{"formula": "CaCu2Sn2", "sg": "C2/m", "xc": "DFT-PBEsol", "frequency of the lowest Γ-point optical mode (negative values denote imaginary frequencies) [1/cm]": 97.63}
{"formula": "CaCrOSe", "sg": "Pmn21", "xc": "hybrid DFT (HSE06)", "remark": "doubtful: it relaxed to a cell whose proportions differ from the given one's by over 8%", "calculated band gap [eV]": 1.3}
{"formula": "C4BiSbO6", "sg": "Cm, monoclinic", "xc": "r²SCAN+D4", "directionally averaged hole effective mass (harmonic mean) [mₑ]": 0.710}
{"formula": "Zn4SeS3Br4", "sg": "P1, triclinic", "xc": "DFT-PBEsol", "frequency of the lowest Γ-point optical mode (negative values denote imaginary frequencies) [1/cm]": 37.67, "mean electronic dielectric constant ε∞": 5.420, "directionally averaged long-wavelength refractive index": 2.328}
{"formula": "BaLiCuSi", "sg": "R3m, rhombohedral", "case": "using the BaPdCuSi cell parameters", "xc": "WC", "DOS within ~0.2 eV of EF [states/eV per atom]": 0.430, "avg. Fermi velocity vF [10⁵ m/s]": 4.547}
{"formula": "ScZr3", "sg": "P-6m2, hexagonal", "xc": "hybrid DFT (HSE06)", "frequency of the lowest Γ-point optical mode (negative values denote imaginary frequencies) [1/cm]": 80.24}
{"formula": "GeSe2", "sg": "I-42d", "xc": "DFT-PBEsol", "static dielectric constant ε0": 12}
{"formula": "dihafnium silicide", "sg": "I4/mcm, tetragonal", "case": "ε_biax = +2.4% in the (001) plane, all other strains zero", "xc": "BEEF-vdW", "frequency of the lowest Γ-point optical mode (negative values denote imaginary frequencies) [1/cm]": 101.2}
{"formula": "AlTiTa", "sg": "P4/nmm, tetragonal", "case": "using the MgTiTa cell parameters", "xc": "DFT (r2SCAN)", "ρ0λ along c [10⁻¹⁶ Ω m²]": 31.03}
{"formula": "BaAuSn", "sg": "P-6m2, hexagonal", "xc": "DFT (r2SCAN)", "remark": "doubtful: it relaxed to a cell whose proportions differ from the given one's by over 8%", "mean atomic volume [Å³/atom]": 32}
{"formula": "rock salt scandium(III) nitride", "case": "biaxially strained by +3% in the (110) plane", "measured": "unstrained ScN (Fm-3m): volume 10.94 Å³/atom (diffraction)", "xc": "hybrid DFT (HSE06)", "mean atomic volume [Å³/atom]": 12}
{"formula": "SrAg2PbCl6", "sg": "R-3, rhombohedral", "case": "external pressure of 1.5 GPa", "xc": "GW (G₀W₀@PBE)", "calculated direct band gap [eV]": 5.029}
{"formula": "MgScTi", "sg": "P3m1, trigonal", "case": "using the MgScZr cell parameters", "xc": "DFT-PBEsol", "frequency of the lowest Γ-point optical mode (negative values denote imaginary frequencies) [1/cm]": 90.42}
{"formula": "PNO2F6", "sg": "C2/m, monoclinic", "case": "external pressure of 1 GPa", "xc": "rVV10", "frequency of the lowest Γ-point optical mode (negative values denote imaginary frequencies) [1/cm]": 42.44}
{"formula": "BaCaCdAs2", "sg": "Cmc2_1, orthorhombic", "xc": "hybrid DFT (HSE06)", "calculated band gap [eV]": 1.4}
{"formula": "Mn2Ru4Al3In3", "sg": "I4/mmm, tetragonal", "xc": "DFT (r2SCAN)", "ΔEf [eV per atom]": -0.3}
{"formula": "RbFeO3", "sg": "R-3m", "xc": "hybrid DFT (HSE06)", "mean atomic volume [Å³/atom]": 14}
{"formula": "coloradoite (mercury(II) telluride)", "measured": "volume 33.70 Å³/atom (diffraction)", "xc": "AM05", "mean atomic volume [Å³/atom]": 35}
{"formula": "TaFeIr2", "sg": "I-4m2", "case": "on the lattice of CrFeIr2", "xc": "hybrid DFT (HSE06)", "DOS within ~0.2 eV of EF [states/eV per atom]": 0.258, "spin polarization P close to the Fermi level [%]": -13.35, "maximum atom-resolved spin moment [μB]": 3.324}
{"formula": "Cs2Li2SeTe", "sg": "P4mm, tetragonal", "xc": "DFT (r2SCAN)", "density ρ [g/cm³]": 4.179, "mean distance to the closest neighbouring atom [Å]": 3.075, "lattice constant a [Å]": 4.862, "c lattice constant [Å]": 8.174, "average Cs-site bond length (first coordination sphere) [Å]": 3.856}
{"formula": "TiNb", "sg": "Fd-3m, cubic", "xc": "rev-vdW-DF2", "mean atomic volume [Å³/atom]": 17}
{"formula": "Zr6Nb", "sg": "R-3", "xc": "hybrid DFT (HSE06)", "DOS within ~0.2 eV of EF [states/eV per atom]": 1.062}
{"formula": "Sc3RuAg2", "sg": "P4/mmm, tetragonal", "case": "uniaxial strain ε = -1% along [001]", "xc": "DFT (r2SCAN)", "lattice constant a [Å]": 3.296, "c lattice constant [Å]": 10.26, "density ρ [g/cm³]": 6.728, "mean distance to the closest neighbouring atom [Å]": 2.860, "shortest Ag–neighbor distance in the first coordination shell [Å]": 2.942, "distance from silver to the furthest atom in its first coordination sphere [Å]": 3.592}
{"formula": "Ga5N4P", "sg": "Imm2, orthorhombic", "xc": "DFT-PBEsol", "ΘD (elastic) [K]": 556.5}
{"formula": "BaMg2Au2", "sg": "I4/mmm", "xc": "hybrid DFT (HSE06)", "DOS within ~0.2 eV of EF [states/eV per atom]": 0.409, "Hill shear modulus [GPa]": 19.15, "E_Hill [GPa]": 50.32, "c11 [GPa]": 66.44, "c12 [GPa]": 34.75, "c13 [GPa]": 34.07}
{"formula": "SrZnNBr", "sg": "R-3m, rhombohedral", "xc": "DFT-PBEsol", "Hill shear modulus [GPa]": 13.66, "E_Hill [GPa]": 38.42, "c11 [GPa]": 94.92, "c12 [GPa]": 74.04, "c13 [GPa]": 38.19}
{"formula": "Sr2BaIn", "sg": "P4mm, tetragonal", "xc": "hybrid DFT (HSE06)", "DOS within ~0.2 eV of EF [states/eV per atom]": 0.533, "avg. Fermi velocity vF [10⁵ m/s]": 4.027}
{"formula": "Li2Sr2BrCl5", "sg": "P1, triclinic", "case": "using the Li2Ca2BrCl5 cell parameters", "xc": "hybrid DFT (HSE06)", "frequency of the lowest Γ-point optical mode (negative values denote imaginary frequencies) [1/cm]": 65.30}
{"formula": "TaGe", "sg": "I41md", "xc": "TM", "DOS within ~0.2 eV of EF [states/eV per atom]": 0.863, "avg. Fermi velocity vF [10⁵ m/s]": 2.292}
{"formula": "ordered PbSe0.6Te0.4", "sg": "Immm, orthorhombic", "xc": "r²SCAN+rVV10", "remark": "doubtful: it includes the strain energy of another functional's geometry", "ΔEf [eV per atom]": -0.6}
{"formula": "Y2HfO3", "sg": "I4/mmm, tetragonal", "case": "using the Y2HfN3 cell parameters", "xc": "rMS-RPBEl", "DOS within ~0.2 eV of EF [states/eV per atom]": 0.380}
{"formula": "Ga2Al3P4As", "sg": "Imm2, orthorhombic", "xc": "TASK", "calculated direct band gap [eV]": 2.410}